Crystal, Space group, System, Functional, Remark, Maximum zone-center phonon frequency (no LO-TO splitting) [cm⁻¹], lab value
Na3LaO3, Pm-3m, -, GGA-PBEsol, without LO-TO splitting, 348, -
orthorhombic Ga2NSb, Pmc2_1, "under uniaxial strain of +2.4% in the [100] direction, other dimensions fixed", r²SCAN, without LO-TO splitting, 557, -
FrBe2BO3F2, R32, -2% biaxial strain in the (0001) plane, r²SCAN, without LO-TO splitting, 1347, -
monoclinic CoInSi, P2_1/m, "under biaxial strain of +3% in the (010) plane, other dimensions fixed", HSE, without LO-TO splitting, 381, -
Mg2Zn3CdS2Se4, P1, -4.5% biaxial strain in the (100) plane, GGA-PBEsol, without LO-TO splitting, 382, -
monoclinic Al4Se3S2, C2/m, at the lattice parameters of In4Se3S2, MACE-MPA-0 (machine-learned potential), without LO-TO splitting, 299, -
cubic LiCa4P3N6, Im-3m, -, r²SCAN, without LO-TO splitting, 1192, -
trigonal MgCd3Hg2S6, P3m1, uniaxially strained by +0.8% along [11-20], HSE, without LO-TO splitting, 365, -
orthorhombic NbInSn, Cmcm, -, PET-OMAD-S (machine-learned potential), without LO-TO splitting, 211, -
tetragonal WRh2Cu, I4/mmm, -, r²SCAN, without LO-TO splitting, 236, -
orthorhombic Al6PAs5, C222, +0.75% equibiaxial strain in (001), r²SCAN, without LO-TO splitting, 421, -
solid hydrogen peroxide (HO), P41212, at 2 GPa, r2SCAN+D3(BJ), without LO-TO splitting, 3315, -
HgCd4SSe4, R3m, on the lattice of HgZn4SSe4, r²SCAN, without LO-TO splitting, 349, -
Ga4BAs3Sb2, Cm, -, PET-OMat-S (machine-learned potential), without LO-TO splitting, 556, -
trigonal MgBeZn2S4, P3m1, -, GGA-PBEsol, without LO-TO splitting, 583, -
tetragonal MgPt2Al, P4/mmm, -, r²SCAN, without LO-TO splitting, 340, -
trigonal AlBN2, P3m1, -, r²SCAN, without LO-TO splitting, 1023, -
trigonal ordered AlP0.5Sb0.5, P3m1, +1% equibiaxial strain in (0001), GGA-PBEsol, without LO-TO splitting, 408, -
magnesite (MgCO3), -, 10 GPa, GGA-PBEsol, without LO-TO splitting, 1493, "MgCO3 (R-3c) at ambient pressure: highest zone-centre phonon = 1446 cm⁻¹ (single crystal, Raman)"
orthorhombic CaMgAgAuCd, C222_1, at the lattice parameters of CaMgAgAuZn, GGA-PBEsol, without LO-TO splitting, 272, -
monoclinic BaBiO3, C2/m, -, r²SCAN, without LO-TO splitting, 515, "highest zone-centre phonon = 570 cm⁻¹ (monoclinic distorted perovskite, Raman scattering)"
triclinic ZnAlGaSe2STe, P1, -, HISS, without LO-TO splitting, 417, -
rhombohedral Ti2Cu2C, R-3m, -, MACE-MPA-0 (machine-learned potential), without LO-TO splitting, 508, -
rhombohedral Lu2InS, R-3m, -, PET-OMat-S (machine-learned potential), without LO-TO splitting, 295, -